Computed values

PBEsol gives B2 AlIr a bulk modulus B_0 of 248 GPa. TASK gives Sc3AsTe3 (space group I4132) a calculated offset of the lowest direct gap above the band gap from the TASK meta-GGA of 0.00 eV. RPBE predicts that the GaZnAg4 (001) surface (space group Pnma) has a vacuum work function of 4.23 eV. r2SCAN+rVV10 gives Y4PbTe3 (space group I4/mmm) a shear modulus of 37 GPa and a Young's modulus of 92 GPa. r2SCAN gives the (10-14) surface of Sc2MgO (space group R-3m) a specific surface energy of 1.03 J m-2. r2SCAN predicts that the Ga2Ir3Y (11-21) surface (space group P6/mmm) has a specific surface energy of 1.66 J m-2. r2SCAN predicts that the Fe2TmB2 (105) surface (space group I4/mmm) has a specific surface energy of 2.46 J m-2. r2SCAN predicts that the In2BiTe3 (001) surface (space group Immm) has a non-dissociative H2O adsorption energy with the r2SCAN functional of -0.38 eV. r2SCAN predicts that TcSn16Ca7O32 (space group Cm) has a D_calc of 5.46 g cm⁻³ and a cohesive energy (E_coh) of 4.90 eV/atom. r2SCAN gives RuMn2Ge (space group F-43m) a maximum local magnetic moment of 3.52 μB, a saturation magnetic polarisation J_s of 0.00 T, an absolute spin polarisation at the Fermi level of 0.00 % and an energy of the lowest non-ferromagnetic order relative to the ferromagnetic state of -113 meV per magnetic atom. r2SCAN+rVV10 predicts that Ruddlesden-Popper barium orthostannate (space group I4/mmm) has a shear modulus of 57 GPa and a Young's modulus of 147 GPa. r2SCAN+D4 gives rhombohedral antimony a cell volume per atom of 30.9 Å3/atom. In experiments on Sb (R-3m), the volume is 29.96 Å³/atom (4 K, diffraction). r2SCAN gives the Ga2Mn2Ge (201) surface (space group C2/m) a vacuum work function of 4.34 eV. r2SCAN gives Si64O (space group R-3m) (no spin) a cell volume per atom of 20.1 Å3/atom. r2SCAN+rVV10 gives titania(B) (space group C2/m) a shear modulus of 67 GPa and a Young's modulus of 182 GPa. Experimentally, TiO2 (phase not stated) has a shear modulus of 111 GPa and a Young's modulus of 283 GPa (298 K, isotropic average from single-crystal elastic constants). the study of a defect (r2SCAN+rVV10, against HSE06's band edges) gives aluminum in an interstitial position (Al_i) in SnSCNF (space group Pnma) a defect formation energy at mid-gap under the most favorable growth conditions of 5.74 eV and an interstitial formation energy at mid-gap (elemental reference) of 0.30 eV. r2SCAN gives NiErGe (space group Pnma) a cell volume per atom of 17.1 Å3/atom. r2SCAN predicts that the (130) surface of MgNi4O6 (space group Cmcm) has a specific surface energy of 1.01 J m-2. r2SCAN predicts that Ti36Zn6PN23 (space group Cm) (NM calculation) has a cell volume per atom of 11.4 Å3/atom. r2SCAN predicts that Ag3Cu7 (space group P4/mmm) has a ΔE_f of 0.05 eV/atom. r2SCAN+rVV10 predicts that Co3Pt7 (space group C2/m) has a shear modulus of 102 GPa and a Young's modulus of 271 GPa. r2SCAN predicts that Ba3In4O9 (space group R32) has a magnetization M of 0.00 μB/atom. r2SCAN gives a neutral vacancy on the nitrogen sublattice (V_N) in Ru2CaGeN (space group Cmcm) a change in net spin moment caused by a single vacancy of 0.00 μB. a search for surface states (r2SCAN) gives HfCaN2 (space group R-3m) a calculated E_g(surface, semilocal) of 0.81 eV.